compound, symmetry, theory, result, expt.
langbeinite-type Rb2Mg2W3O12, -, DFT (r2SCAN), V/N 16.7 Å³ per atom, "volume 16.42 Å³/atom (296 K, diffraction)"
TlHoTe2, R-3m, r²SCAN+rVV10, bulk modulus K 37 GPa, -
Ga8P8H3Cl3, C2/m, r²SCAN+rVV10, net spin moment 0.00 μ_B/atom, -
Rb3NdSb2O6, P-3m1, DFT (r2SCAN), E_form -2.12 eV/atom, -